* rhombohedral ordered Cd0.25Hg0.75S0.75Se0.25 (R3m, rhombohedral): SevenNet-0 (machine-learned potential) (remark: without LO-TO splitting) highest Γ-point phonon frequency 232 cm⁻¹
* trigonal ordered In0.5Ga0.5As0.25Sb0.75 (P3m1, trigonal): HSE12s mean atomic volume 30.5 Å3/atom
* tetragonal NaLaSn2O6 (P4/mmm, tetragonal): MACE-MPA-0 (machine-learned potential) Hill-averaged shear modulus GH 75.06 GPa, VRH Young's modulus 193.6 GPa, elastic stiffness coefficient c11 280.2 GPa, elastic stiffness coefficient c12 75.97 GPa, elastic stiffness coefficient c13 99.44 GPa, elastic stiffness coefficient c33 270.2 GPa
* hexagonal KScS2 (P63/mmc, hexagonal): MACE-MPA-0 (machine-learned potential) mean atomic volume 23.4 Å3/atom; vs observed: KScS2 (R-3m): volume = 22.76 Å³/atom (292 K, diffraction)